We ran rev-vdW-DF2 on 2H-tungsten ditelluride (ε_biax = +2.4% in the (0001) plane, all other strains zero) and found that its calculated direct gap E_g,dir is 0.797 eV.
When boron nitride in F-43m is calculated with HSE03, the calculated direct gap E_g,dir is 10.25 eV. In experiments on BN (hexagonal (layered), P63/mmc), the smallest direct gap is 6.42 eV (film, 300 K, photocurrent excitation spectroscopy).
When tetragonal perovskite lead titanate (+0.8% axial strain in the [110] direction) is calculated with PBEsol, the calculated direct gap E_g,dir is 2.068 eV.
We ran HSE06@PBE on Ga4TeSe2S in Cm (+1.2% biaxial strain parallel to (001)) and found that its calculated direct gap E_g,dir is 1.324 eV.
When GeSi2O6 in C2 is calculated with GW (G0W0@PBEsol), the calculated direct gap E_g,dir is 7.645 eV.
We ran PBEsol on InGaO3 in R3c and found that its calculated direct gap E_g,dir is 1.692 eV. As measured, InGaO3 (β-Ga2O3 type, C2/m) has a band gap of 3.3 eV (approximate).
We ran HSE06@PBE on LuGa2AlO6 in R3 and found that its calculated direct gap E_g,dir is 5.649 eV.
We ran HSE06@PBE on Ge3Sn3N8 in P-6 and found that its calculated direct gap E_g,dir is 1.739 eV.
We ran PBE on delafossite AgAlO2 in R-3m and found that its calculated direct gap E_g,dir is 2.942 eV.
We ran PBE0@PBE on cadmium diphosphide in I4122 (strained +1.5% in shear between [110] and [001]) and found that its calculated direct gap E_g,dir is 2.729 eV. Measurements on unstrained CdP2 (P43212) find a band gap of 2.02 eV (single crystal, 293 K).
When tetragonal hafnium oxide (P = 7.5 GPa) is calculated with GW (G0W0@PBE), the calculated direct gap E_g,dir is 6.403 eV. In experiments on HfO2 (monoclinic, P21/c) at ambient pressure, the smallest direct gap is 5.61 eV (powder, 300 K, diffuse reflectance).
We ran PBE on AlTaO4 in Cmc21 and found that its calculated direct gap E_g,dir is 3.271 eV.
When Pb6S5Se in C2/m (+3% biaxial strain parallel to (001)) is calculated with r²SCAN, the calculated direct gap E_g,dir is 0.738 eV.
We ran PBE on Al3PAs2 in P3m1 (-1.2% biaxial strain parallel to (0001)) and found that its calculated direct gap E_g,dir is 2.266 eV.
We ran PBE on Pb2BiTaO6 in Pmm2 and found that its calculated direct gap E_g,dir is 1.517 eV.
We ran HSE06 on Mn2BiCl in P-6m2 and found that its calculated direct gap E_g,dir is 0.291 eV and its maximum local spin moment is 4.383 μ_B.
When SnGe3Si2N8 in Pm (ε_biax = +3.6% in the (001) plane, all other strains zero) is calculated with HSE06@PBE, the calculated direct gap E_g,dir is 3.193 eV.
We ran HSE06@PBE on GaAlO3 in R3 and found that its calculated direct gap E_g,dir is 5.846 eV. Experiment gives GaAlO3 (alloy, R-3c) a band gap of 6.45 eV (film, XPS energy-loss onset).
We ran HSE06 on WSnS4 in P-6m2 (+1.2% biaxial strain parallel to (0001)) and found that its calculated direct gap E_g,dir is 1.498 eV.
When Ge2SiN4 in I-42d (+3% axial strain in the [100] direction) is calculated with HSE06@PBE, the calculated direct gap E_g,dir is 3.690 eV.
We ran GW (G0W0@PBE) on Pb2HfTiO6 in P4mm (remark: doubtful: differences from other cells or methods may come from unequal k-meshes, smearings or other settings) and found that its calculated direct gap E_g,dir is 3.557 eV.
We ran HSE06@PBE on 8H-silicon carbide (+1.6% biaxial strain parallel to (10-10)) and found that its calculated direct gap E_g,dir is 3.835 eV. When unstrained SiC (3C, F-43m) is measured, the smallest direct gap is 6.0 eV (298 K).
We ran r²SCAN on double perovskite Ca2TiSiO6 (+4.5% biaxial strain parallel to (001)) and found that its calculated direct gap E_g,dir is 2.554 eV.
We ran r²SCANh on SnGeO4 in Pmn21 (+4.5% axial strain in the [100] direction) and found that its calculated direct gap E_g,dir is 2.272 eV.